First-principles data

Q: What does PBE+D3(BJ) give for S1 Se1 Zr1 (space group P3m1)?
A: The calculated lowest direct bandgap is 1.208 eV.

Task: estimate the DFT-PBE result for CsSrCl3 (space group P1) (on the lattice of CsSrBr3).
Answer: calculated lowest direct bandgap 4.776 eV

Task: estimate the DFT-PBE result for Ce1 O3 Sr1 (space group P3m1) (+2.4% biaxial strain parallel to (0001), zero out-of-plane strain).
Answer: calculated lowest direct bandgap 1.758 eV

Q: What does DFT-HSE06 give for Ge2 Sc2 Te5 (space group P-3m1)?
A: The calculated lowest direct bandgap is 1.037 eV.

Task: estimate the HSE06@PBE result for Ag1 Cl6 Cs2 Y1 (space group Fm-3m) (+2% biaxial strain parallel to (001), zero out-of-plane strain).
Answer: calculated lowest direct bandgap 5.861 eV

Q: What does DFT (LDA) give for Al1 O6 Sc3 (space group R3)?
A: The calculated lowest direct bandgap is 4.482 eV.

Task: estimate the PBE0 result for cubic BaTiO3 (space group Pm-3m).
Answer: calculated lowest direct bandgap 3.994 eV
Experiment gives it a band gap of 3.41 eV (thermal gap from high-temperature equilibrium conductivity (above 600 C), conductivity minimum vs PO2).

Task: estimate the HSE06@PBE result for InGa3Se3S (space group P3m1) (+2.4% biaxial strain in the (0001) plane).
Answer: calculated lowest direct bandgap 0.954 eV

Q: What does HSEsol give for zinc-blende GaP (space group F-43m)?
A: The calculated lowest direct bandgap is 2.848 eV.
Experiment gives GaP (F-43m) a smallest direct gap of 2.88 eV (0 K).

Task: estimate the HSE06@PBE result for As2 Ga4 P1 Sb1 (space group P-42m).
Answer: calculated lowest direct bandgap 0.828 eV

Task: estimate the HSE03 result for 2H-CuGaO$_2$ (space group P6$_3$/mmc).
Answer: calculated lowest direct bandgap 3.519 eV
Measurements on CuGaO2 (Pna21) find a band gap of 1.47 eV (powder, diffuse reflectance absorption edge).

Q: What does DFT-r2SCAN give for In1 Li1 O8 W2 (space group C2/c) (+4.5% shear, axes [100] and [010])?
A: The calculated lowest direct bandgap is 3.518 eV.

Task: estimate the HSE06@PBE result for a freestanding sheet of ordered In$_{0.5}$Ga$_{0.5}$Se (uniaxial strain ε$_{xx}$ = +2%, x ∥ shortest lattice vector).
Answer: calculated lowest direct bandgap 2.380 eV

Q: What does rev-vdW-DF2 give for Tl2NCl (space group Pmn21)?
A: The calculated lowest direct bandgap is 0.727 eV.

Task: estimate the mBJ result for hexagonal delafossite CuScO$_2$.
Answer: calculated lowest direct bandgap 2.466 eV
As measured, CuScO2 (3-layer polytype, R-3m) has an optical gap of 3.88 eV (powder, UV-vis absorption spectra).

Task: estimate the HSE06@PBE result for Mg3ZnO4 (space group Cmmm) (-2.4% uniaxial strain along [010], other dimensions held).
Answer: calculated lowest direct bandgap 5.235 eV

Task: estimate the LDA (VWN) result for rock-salt GeTe.
Answer: calculated lowest direct bandgap 0.381 eV

Q: What does DFT-PBE give for Zr3N4 (space group I-43d)?
A: The calculated lowest direct bandgap is 1.690 eV.
When Zr3N4 (cubic Th3P4 type, I-43d) is measured, the band gap is 1.6 eV (direct; spectroscopy combined with theory, soft X-ray spectroscopy).

Task: estimate the DFT (LDA) result for S1 Te1 W1 (space group P-6m2) (remark: doubtful: the gap is so narrow that the bands may be crossed or inverted).
Answer: calculated lowest direct bandgap 0.250 eV

Task: estimate the HSE06@PBE result for LaAlO3 (space group I4/mcm).
Answer: calculated lowest direct bandgap 5.352 eV
As measured, LaAlO3 (R-3c) has a band gap of 5.6 eV (single crystal, optical measurement).

Task: estimate the HSE06@PBE result for Ba2MgCl4I2 (space group I4/mmm) (at 2 GPa).
Answer: calculated lowest direct bandgap 4.705 eV

Q: What does GW (G₀W₀@PBE) give for ordered GeS$_{0.5}$Te$_{0.5}$ (space group Cm) ((100) biaxial strain, ε = -3%) (remark: doubtful: the gap is so narrow that the bands may be crossed or inverted)?
A: The calculated lowest direct bandgap is 0.405 eV.

Task: estimate the DFT-PBEsol result for Al2 As5 B1 In2 (space group Cm) ((001) biaxial strain, ε = -2%).
Answer: calculated lowest direct bandgap 0.356 eV

Task: estimate the DFT-PBE result for PbTiO3 (space group Pm-3m) (on the lattice of CaTiO3).
Answer: calculated lowest direct bandgap 1.600 eV

Task: estimate the PBE0@PBE result for Ga4 N1 P3 (space group P-4m2).
Answer: calculated lowest direct bandgap 1.921 eV

Q: What does DFT-r2SCAN give for layered perovskite Sr$_2$Nb$_2$O$_7$ (space group Cmc2$_1$) ((100) biaxial strain, ε = -0.5%)?
A: The calculated lowest direct bandgap is 3.318 eV.
As measured, unstrained Sr2Nb2O7 (layered perovskite, Cmc21) has a band gap of 3.9 eV.

Q: What does GW (G₀W₀@PBE) give for galena (PbS) (under uniaxial strain of +1.5% in the [001] direction, other dimensions fixed)?
A: The calculated lowest direct bandgap is 0.680 eV.
In experiments on unstrained PbS (rocksalt, Fm-3m), the smallest direct gap is 0.41 eV (300 K, direct).

Q: What does r2SCAN+SOC give for a freestanding sheet of I2 Te2 Zr1?
A: The calculated lowest direct bandgap is 1.166 eV.

Q: What does rev-vdW-DF2 give for Li7TaO6 (space group R3)?
A: The calculated lowest direct bandgap is 4.895 eV.

Task: estimate the DFT (LDA) result for ordered AlSe$_{0.125}$S$_{0.875}$ (space group P3m1) (under an applied pressure of 0.5 GPa).
Answer: calculated lowest direct bandgap 2.243 eV

Task: estimate the WC result for cubic pyrochlore Ca$_2$Nb$_2$O$_7$ ((110) biaxial strain, ε = -0.5%).
Answer: calculated lowest direct bandgap 1.587 eV

Task: estimate the PBE0 result for Al2 As1 In2 P1 Sb2 (space group Pmm2).
Answer: calculated lowest direct bandgap 1.427 eV